compound; space group; case; method; remark; result; expt.
MoRu₄; P-6m2, hexagonal; (0001) in-plane biaxial strain of +1%; DFT-PBEsol; -; "density of states within about 0.2 eV of the Fermi energy 0.946 states/eV per atom; strain energy per atom 5.237 meV atom⁻¹; half-trace of the in-plane stress tensor (compression negative) 6.156 GPa"; -
BaPbF₄; R-3m, rhombohedral; -; SevenNet-l3i5 (machine-learned potential); -; bulk modulus K 62 GPa; -
layered Li2MnO3; C2/m; -1.5% biaxial strain in the (001) plane; DFT (LDA); doubtful; mh* (harmonic average over directions) 4.225 m_0; -
beta-cristobalite silicon(IV) oxide; Fd-3m, cubic; -; rigid-ion Morse (force field); -; volume 17 Å³ per atom; volume = 15.04 Å³/atom (diffraction)
HfZrSe₄; C2/m, monoclinic; -3% [100] uniaxial strain; PET-OMat-S+D3(BJ) (machine-learned potential); -; volume 24 Å³ per atom; -
Bi3InN4; Pmmm; -; DFT-PBEsol; -; "density ρ 10.65 g/cm3; mean nearest-neighbor separation 2.437 Å; lattice parameter a 3.506 Å; length of lattice vector b 5.022 Å; unit cell dimension c 7.068 Å; ⟨d⟩ from the Bi site to its 6 NNs 2.526 Å"; -
ScMo₂Cr; P2/m, monoclinic; (100) in-plane biaxial strain of -1%; MACE-MPA-0 (machine-learned potential); -; volume 16 Å³ per atom; -
Ag₃Bi; Pmm2, orthorhombic; with the lattice vectors of Ag₃Sb; DFT-r2SCAN; -; "density of states within about 0.2 eV of the Fermi energy 0.270 states/eV per atom; mean Fermi velocity ⟨vF⟩ 10.33 10⁵ m/s"; -